formula, symmetry, measured, method, remark, result
Mg2TaN3, C2/m, -, r2SCAN, -, computed direct gap Eg^dir 1.91 eV
CdI2-type cobalt dioxide, -, -, r2SCAN+U, -, computed direct gap Eg^dir 1.81 eV
LuYO2(O2), "Cm, monoclinic", -, HSE06, -, computed direct gap Eg^dir 5.93 eV
RaSrTi2O6, Pm-3m, -, r2SCAN+rVV10, -, computed direct gap Eg^dir 2.21 eV
Bi2TeO6, "Aea2, orthorhombic", -, HSE06, -, computed direct gap Eg^dir 2.90 eV; computed band-gap energy (incl. SOC) 2.84 eV; calculated density 8.75 g/cm3
SbP4O12, "P-1, triclinic", -, HSE06, -, computed direct gap Eg^dir 3.40 eV; computed band-gap energy (incl. SOC) 3.34 eV
ordered Mg0.25Cd0.5Zn0.25Se, "I-4, tetragonal", -, HSE06, -, computed direct gap Eg^dir 2.18 eV; computed band-gap energy (incl. SOC) 2.05 eV
Na2Sn3B3N3Se4, "P321, trigonal", -, HSE06, -, computed direct gap Eg^dir 0.67 eV
LaTmO2Te, "I4mm, tetragonal", -, HSE06, 4f levels left out, computed direct gap Eg^dir 2.99 eV; computed band-gap energy (incl. SOC) 2.07 eV
NaScHf2S6, "P-31m, trigonal", -, HSE06, -, computed direct gap Eg^dir 2.95 eV; computed band-gap energy (incl. SOC) 2.25 eV
Ca4PbO5, "I4/m, tetragonal", -, HSE06, -, computed direct gap Eg^dir 3.50 eV; computed band-gap energy (incl. SOC) 2.73 eV; calculated density 5.07 g/cm3; decomposition energy ΔEd (compound minus competing phases) 73 meV per atom
HoInO3, Pnma, -, HSE06, 4f levels left out, computed direct gap Eg^dir 4.23 eV; computed band-gap energy (incl. SOC) 4.23 eV
TlCaPb2SnV3O12, "P-1, triclinic", -, HSE06, -, computed direct gap Eg^dir 3.46 eV; calculated density 5.45 g/cm3; decomposition energy ΔEd (compound minus competing phases) 37 meV per atom
Rb5Li4CuMg2Zn3TeS9, "Imm2, orthorhombic", -, r2SCAN+rVV10, -, computed direct gap Eg^dir 1.42 eV
SrSi2S5, "R-3c, rhombohedral", -, HSE06, -, computed direct gap Eg^dir 3.79 eV; computed band-gap energy (incl. SOC) 3.79 eV
LaBi3O9, "P-31m, trigonal", -, HSE06, -, computed direct gap Eg^dir 1.89 eV; computed band-gap energy (incl. SOC) 1.87 eV
BP, P63mc, "BP (F-43m): smallest direct gap 4.25 eV (film, photo- and electroreflectance); BP (cubic, F-43m): density 2.97 g/cm³", HSE06, -, computed direct gap Eg^dir 4.01 eV; calculated density 3.00 g/cm3; decomposition energy ΔEd (compound minus competing phases) -300 meV per atom
K2Mo3Te4, "Pm-3m, cubic", -, HSE06, -, computed direct gap Eg^dir 1.24 eV; computed band-gap energy (incl. SOC) 1.01 eV
AlPaBr6Cl2, C2, -, HSE06, -, computed direct gap Eg^dir 3.28 eV
ordered Hg0.5Cd0.5Te0.5Se0.5, "I212121, orthorhombic", -, HSE06, -, computed direct gap Eg^dir 0.63 eV; computed band-gap energy (incl. SOC) 0.42 eV
SiTeS, "Pnnn, orthorhombic", -, r2SCAN+D4, -, computed direct gap Eg^dir 1.33 eV
NaNi2AlO6, "Cc, monoclinic", -, r2SCAN+U+rVV10, -, computed direct gap Eg^dir 2.18 eV
lithium indium diselenide (LiInSe2), "P-4m2, tetragonal", "LiInSe2 (Pna21): band gap 2.85 eV; LiInSe2 (orthorhombic, Pna21): band gap 2.86 eV (direct)", HSE06, -, computed direct gap Eg^dir 2.20 eV; computed band-gap energy (incl. SOC) 2.06 eV
ordered Ba0.5Ca0.5Te, "R-3m, rhombohedral", -, HSE06, -, computed direct gap Eg^dir 2.94 eV; computed band-gap energy (incl. SOC) 1.88 eV